Hg2SO4 (P2/c)
functional: PET-OMATPES (a learned potential that was trained on r²SCAN), at its own relaxed structure and not DFT's
E_form: -1.02 eV per atom
measured: formation enthalpy -741.99 kJ/mol, or -1.0986 eV/atom (298 K)

RbAuCl4 (C2/c, No. 15)
functional: r²SCAN+rVV10
E_form: -1.18 eV per atom
measured: formation enthalpy -614 kJ/mol, or -1.06 eV/atom (isoperibol solution calorimetry)